Within PBE+D3(BJ), TiSSe [P3m1] is found to have a bulk modulus B of 41 GPa. Co3Rh [R-3m] was studied in MACE-MPA-0 (machine-learned potential), where its lowest zone-center optical phonon frequency (negative if imaginary) equals 88.91 1/cm. Within PW91, IrNb [P4/mmm] is found to have a cell volume per atom of 16 A^3/atom. As measured, it has a volume of 15.66 Å³/atom (diffraction). Within GW (G₀W₀@PBEsol), SnGeO4 [Pnc2] is found to have a theoretical Eg^dir of 3.079 eV. Ni3TeO6 [R3] was studied in GGA-PBEsol, where its enthalpy of formation equals -0.9 eV per atom. In the lab, it shows a formation enthalpy of -1265 kJ/mol, or -1.311 eV/atom (powder, 298 K, transpiration vapour pressure). Within LDA, Mo3Ru3P2 [Pm] (at 4 GPa) is found to have a cell volume per atom of 14 A^3/atom. manganese telluride [I-4m2] was studied in r²SCAN, where its largest local magnetic moment (spin contribution) equals 4.276 μB. As measured, MnTe (P63/mmc) has an ordered moment of 4.35 μB (single crystal, for Mn, single-crystal neutron diffraction at 90 K). Within PBE0, Mg3Zn3Ga4N8 [C2] is found to have a theoretical Eg^dir of 3.050 eV. SnSSe [P-3m1] ((0001) in-plane biaxial strain of -2.4%) was studied in r²SCAN+D3(BJ), where its static εr equals 14. 4H-germanium [P63/mmc] ((0001) in-plane biaxial strain of -2.4%) was studied in GGA-PBE, where its cell volume per atom equals 23 A^3/atom. In experiments on unstrained Ge (Fd-3m), the volume is 22.64 Å³/atom (298 K, diffraction). Within GGA-PBE, CoIr [P63/mmc] (remark: not the ground state) is found to have a magnetic moment of 0.8 Bohr magnetons per atom. A sheet of P2Se3 (+2% uniaxial strain in its plane, at right angles to a shortest lattice vector) was studied in HSEsol, where its EA equals 3.4 eV.